Formation energy, by material and method

Tl2O3 (Ia-3). Calculations give -0.656 eV/atom with HSE06+D3, -0.639 eV/atom with PBE, -0.944 eV/atom with LDA, -0.733 eV/atom with vdW-DF-cx, -0.707 eV/atom with PBE+D3, -0.71 eV/atom with r2SCAN0, -0.783 eV/atom with r2SCAN and -0.585 eV/atom with HSE06. In the lab it is -411 kJ/mol, or -0.852 eV/atom (formation enthalpy, cubic, 298 K).

pyrochlore Y2Ti2O7 (Fd-3m). Calculations give -3.334 eV/atom with PBE, -3.16 eV/atom with revPBE, -3.684 eV/atom with r2SCANh, -3.522 eV/atom with PBE0, -3.716 eV/atom with LDA, -3.697 eV/atom with vdW-DF2, -3.427 eV/atom with PBEsol and -3.481 eV/atom with BLYP. In the lab it is -3874 kJ/mol, or -3.65 eV/atom (formation enthalpy, 298 K).

high-pressure cubic PdF2. Calculations give -1.367 eV/atom with HSE06, -1.041 eV/atom with PBEsol, -1.413 eV/atom with r2SCAN, -1.683 eV/atom with r2SCAN0 and -1.169 eV/atom with BEEF-vdW. In the lab it is -495 kJ/mol, or -1.71 eV/atom (formation enthalpy, cubic (fluorite-type)).

alpha-quartz SiO2. Calculations give -3.021 eV/atom with r2SCAN, -2.869 eV/atom with SevenNet-0+D3(BJ) (machine-learned potential), -2.823 eV/atom with SevenNet-l3i5+D3(BJ) (machine-learned potential), -2.882 eV/atom with PBEsol, -3.155 eV/atom with LDA, -2.793 eV/atom with PBE, -2.832 eV/atom with PBE+D3(BJ) and -3.003 eV/atom with MACE-MPA-0+D3(BJ) (machine-learned potential). Experiment gives -910.94 kJ/mol, or -3.1471 eV/atom (formation enthalpy, alpha, 298 K), -910.86 kJ/mol, or -3.1468 eV/atom (formation enthalpy, low quartz, 298.15 K, fluorine combustion calorimetry), -910.9 kJ/mol, or -3.147 eV/atom (formation enthalpy, low quartz (α-quartz), 298 K) and -910.6 kJ/mol, or -3.146 eV/atom (formation enthalpy, 298.15 K, CODATA key value).

orthorhombic Sc2W3O12. Calculations give -2.668 eV/atom with HSE06, -2.785 eV/atom with r2SCAN+rVV10, -2.795 eV/atom with r2SCAN and -2.784 eV/atom with r2SCANh. Measurements give -4657 kJ/mol, or -2.839 eV/atom (formation enthalpy).

Th3P4-type La3S4. Calculations give -2.241 eV/atom with PBEsol, -2.175 eV/atom with PBE, -2.512 eV/atom with r2SCANh, -2.219 eV/atom with BEEF-vdW, -2.289 eV/atom with revTPSS, -2.371 eV/atom with HSE06, -2.574 eV/atom with r2SCAN0 and -2.391 eV/atom with PBE0. Experiment gives -401 kcal/mol, or -2.48 eV/atom (formation enthalpy, 298 K).

CsCl-type LaMg. Calculations give -0.167 eV/atom with HSE06, -0.108 eV/atom with TPSS, -0.138 eV/atom with PET-OMAD-S (machine-learned potential), -0.125 eV/atom with r2SCAN, -0.152 eV/atom with r2SCANh, -0.093 eV/atom with PBEsol, -0.079 eV/atom with LDA and -0.181 eV/atom with PBE0. In the lab it is -17.991 kJ/mol, or -0.093232 eV/atom (formation enthalpy, 298 K), -24.3 kJ/mol, or -0.126 eV/atom (formation enthalpy, 298 K), -4.3 kcal/mol, or -0.0932 eV/atom (formation enthalpy, 298 K) and -5.7 kcal/mol, or -0.124 eV/atom (formation enthalpy, 298 K).

MnBr2·4H2O (P21/c). Calculations give -1.139 eV/atom with r2SCAN+U+rVV10. Experiment gives -1575 kJ/mol for MnBr2(H2O)4, or -1.088 eV/atom (formation enthalpy, single crystal), -380.1 kcal/mol for MnBr2(H2O)4, or -1.099 eV/atom (formation enthalpy, 298 K) and -1539 kJ/mol for MnBr2(H2O)4, or -1.063 eV/atom (formation enthalpy, monoclinic, 298 K).

tetragonal BaC2 (I4/mmm). Calculations give -0.087 eV/atom with BEEF-vdW, with its ensemble's spread, -0.087 eV/atom with BEEF-vdW, 0.077 eV/atom with PBE+D3, 0.161 eV/atom with PBEsol, -0.074 eV/atom with r2SCAN+D4, 0.07 eV/atom with PBE, 0.202 eV/atom with LDA and 0.026 eV/atom with HSE06. Measurements give -74.9 kJ/mol, or -0.259 eV/atom (formation enthalpy, 298.15 K), -18 kcal/mol, or -0.26 eV/atom (formation enthalpy, 298 K), -17.7 kcal/mol, or -0.256 eV/atom (formation enthalpy, 298 K) and -74.057 kJ/mol, or -0.25585 eV/atom (formation enthalpy, 298 K).

alpha-KHF2 (I4/mcm). Calculations give -2.296 eV/atom with BLYP, -2.277 eV/atom with PBE, -2.344 eV/atom with PBE+D3, -2.359 eV/atom with PBE0, -2.355 eV/atom with HSE06, -2.38 eV/atom with RPA, on the r2SCAN structure, -2.332 eV/atom with PBEsol and -2.428 eV/atom with r2SCAN. Experiment gives -927.7 kJ/mol, or -2.404 eV/atom (formation enthalpy, 298.15 K), -930.9 kJ/mol, or -2.412 eV/atom (formation enthalpy, tetragonal, 298 K), -221.72 kcal/mol, or -2.4037 eV/atom (formation enthalpy, α, 298 K) and -219.43 kcal/mol, or -2.3789 eV/atom (formation enthalpy).

AuBr3 (P21/c). Calculations give -0.162 eV/atom with r2SCAN+rVV10 and -0.359 eV/atom with rev-vdW-DF2. Measurements give -54.4 kJ/mol, or -0.141 eV/atom (formation enthalpy, 298 K).

LiCl (Fm-3m). Calculations give -2.091 eV/atom with HSE06+D3. In the lab it is -408.27 kJ/mol, or -2.1157 eV/atom (formation enthalpy, powder, 298.15 K, solution calorimetry), -408.8 kJ/mol, or -2.118 eV/atom (formation enthalpy, cubic, 298 K), -408.6 kJ/mol, or -2.117 eV/atom (formation enthalpy, 298 K) and -409 kJ/mol, or -2.12 eV/atom (formation enthalpy, 298 K, thermochemical tables).

alpha-Bi2O3. Calculations give -1.192 eV/atom with PBE, -1.126 eV/atom with PBE0, -1.458 eV/atom with LDA, -1.065 eV/atom with RPBE, -1.373 eV/atom with r2SCAN+U, -1.366 eV/atom with rVV10, -1.284 eV/atom with r2SCAN and -1.254 eV/atom with PBEsol. In the lab it is -577 kJ/mol, or -1.196 eV/atom (formation enthalpy, 298 K), -573.9 kJ/mol, or -1.19 eV/atom (formation enthalpy), -576 kJ/mol, or -1.194 eV/atom (formation enthalpy, 298 K) and -571 kJ/mol, or -1.184 eV/atom (formation enthalpy, α, 298 K).

eta-TiNi3. Calculations give -0.424 eV/atom with PBE0, -0.408 eV/atom with HSE06, -0.512 eV/atom with rev-vdW-DF2, -0.47 eV/atom with r2SCAN+rVV10, -0.514 eV/atom with PBEsol, -0.489 eV/atom with PBE, -0.465 eV/atom with r2SCAN and -0.48 eV/atom with HSE06+D3. Experiment gives -33.5 kcal/mol, or -0.363 eV/atom (formation enthalpy, hexagonal, 298 K), -138.8 kJ/mol, or -0.35964 eV/atom (formation enthalpy, 298 K), -140 kJ/mol, or -0.36 eV/atom (formation enthalpy, DO24) and -140.3 kJ/mol, or -0.3635 eV/atom (formation enthalpy).

YbBr3 (R-3). Calculations give -1.869 eV/atom with r2SCAN+rVV10. Measurements give -775 kJ/mol, or -2.01 eV/atom (formation enthalpy, 298 K).

Co2Te3O8 (C2/c). Calculations give -1.489 eV/atom with PBE+U, -1.133 eV/atom with r2SCAN, -1.256 eV/atom with r2SCAN+U, -1.239 eV/atom with r2SCAN+U+rVV10, -1.177 eV/atom with r2SCAN+rVV10, -1.18 eV/atom with HSE06 and -0.942 eV/atom with PBEsol. Measurements give -1514 kJ/mol, or -1.207 eV/atom (formation enthalpy, powder, 298.15 K, acid-solution calorimetry in 5 N HCl).